Computed values

## Ni₃Pt₄Fe₂(100) surface (space group C2/m, no. 12), 7.8 Å film
PET-OMat-S (machine-learned potential) results
surface energy: 2.06 J m⁻²

## SrH₄O₂I₂ (space group C2/m, no. 12), Te(I), 1 in 6
HSE06 results
computed maximum bandgap in the neighbourhood of the Fermi energy: 2.756 eV
computed E_LUMO − E_HOMO: 1.552 eV
total magnetic moment per cell: 1 μB
max. atomic spin moment m_s: 0.513 μB

## Sc5Fe2Cu (space group Fmmm), neutral Sc-on-Cu antisite, 32-atom cell
vdW-DF-C09 results
near-Fermi-level density of states (DOS, window half-width ≈ 0.4 eV): 1.274 states/eV per atom
spin polarization ratio near the Fermi energy: -18.10 %
total magnetic moment per cell: 5.784 μB
max. atomic spin moment m_s: 1.362 μB

## PdCo₄Zr (space group F4̄3m, no. 216), Ni(Co), 1 in 16
r²SCAN+rVV10 results
near-Fermi-level density of states (DOS, window half-width ≈ 0.4 eV): 0.946 states/eV per atom
spin polarization ratio near the Fermi energy: -61.97 %
total magnetic moment per cell: 23.72 μB
max. atomic spin moment m_s: 1.828 μB

## Hf3N (space group P6322), (11-20) surface, 13.8 Å film
HSE06 results
near-Fermi-level density of states (DOS, window half-width ≈ 0.2 eV): 0.538 states/eV per atom

## AgNa₂P (space group Cmcm, no. 63), Cd(Na), 1 in 16
r2SCAN results
a-axis length: 8.580 angstrom
b lattice parameter: 7.071 angstrom
lattice parameter c: 5.604 angstrom
doped-site bond distance d_avg, averaged over the 15 nearest neighbours: 3.300 angstrom
lattice volume change on a per-atom basis: -0.958 %

## plumbous oxide (PbO) (space group P4/nmm, no. 129)
HSE06+D3 results
volume: 20.6 Å3/atom
measured: volume = 19.68 Å³/atom (77 K, diffraction)

## Al₅Ni, (110) thin film, about 8 Å thick, with Ti for the outermost Al
r2SCAN results
remark: doubtful
WF: 4.15 eV

## Ir₃RuY₂Si₄ (space group C222, no. 21), In(Si) (site 2 of 3), 1 in 12
HSE06 results
near-Fermi-level density of states (DOS, window half-width ≈ 0.4 eV): 0.377 states/eV per atom

## InPd₃ (space group Pm3̄m, no. 221), Bi(In), 1 in 8
PBEsol results
remark: doubtful
substitution energy: 0.43 eV

## Hf2PdSi2 (space group Immm)
PBEsol results
Θ_D (elastic): 401.9 K

## C40 CrSi2 (space group P6222), (0001) surface, 6.3 Å film
r2SCAN results
surface energy: 2.01 J m⁻²

## SnHfS₃Se (space group P1̄, no. 2), N(S) (site 1 of 3), 1 in 12
r²SCAN+D3(BJ) results
a-axis length: 3.657 angstrom
b lattice parameter: 6.333 angstrom
lattice parameter c: 12.53 angstrom
doped-site bond distance d_avg, averaged over the 3 nearest neighbours: 2.217 angstrom
lattice volume change on a per-atom basis: -1.461 %

## Al₆Mn₂YLa (space group Fm3̄m, no. 225)
M06-SX results
computed energy gap: 0.00 eV

## Au₃Pd₁₂Mn (space group P4/mmm, no. 123), neutral V(Au) (site 2 of 2), 32-atom cell
PBEsol results
remark: doubtful
total magnetic moment per cell: 9.529 μB

## Ga₃PdLa₃Ge₂ (space group P6̄2m, no. 189), Bi(Ge), 16.7% Bi
HSE06 results
near-Fermi-level density of states (DOS, window half-width ≈ 0.4 eV): 0.373 states/eV per atom